At the r²SCAN+U+rVV10 level, Hg2MnBr6 in P-31m shows a calculated band gap of 2.0 eV.
At the r²SCAN level, CaBeC2 in Amm2 shows a calculated band gap of 0.0 eV.
According to HSEsol, Ag2PdBr6 in R-3 has a calculated band gap of 1.4 eV.
According to r²SCAN, LaRh3Ge2 in P6/mmm (no spin) has a calculated band gap of 0.0 eV.
According to r²SCAN, orthorhombic ThGeTe in Pnma has a calculated band gap of 0.0 eV.
At the HSE06 level, stannite CuZn2GaSe4 in I-42m shows a calculated band gap of 1.8 eV.
According to PBE, tetragonal LaCoSb2 in P4/nmm has a calculated band gap of 0.0 eV.
According to GW (G0W0 from r²SCAN), hexagonal KLiSO4 has a calculated band gap of 9.1 eV.
According to HSE06, orthorhombic CsKAgSb in Pbcm has a calculated band gap of 1.8 eV.
According to PBE, SnSe2 in Pnnm has a calculated band gap of 0.0 eV. In experiments on SnSe2 (1T layered hexagonal (trigonal), P-3m1), the band gap is 1.0 eV (optical absorption).
According to HSE06, tetragonal PtSe in P42/mmc has a calculated band gap of 0.9 eV.
According to r²SCAN+U, tetragonal K2V4O9 in I-4 has a calculated band gap of 1.8 eV.
According to HSE06, Rb3ScV2O8 in P-3m1 has a calculated band gap of 4.7 eV.
According to HSE06, InAlF4 in P4/mbm has a calculated band gap of 3.7 eV.
According to HSE06, tetragonal Cs3Hf2F11 in I4/mmm has a calculated band gap of 9.1 eV.
At the r²SCAN level, hexagonal ThPaPt2P2 in P-6m2 shows a calculated band gap of 0.0 eV.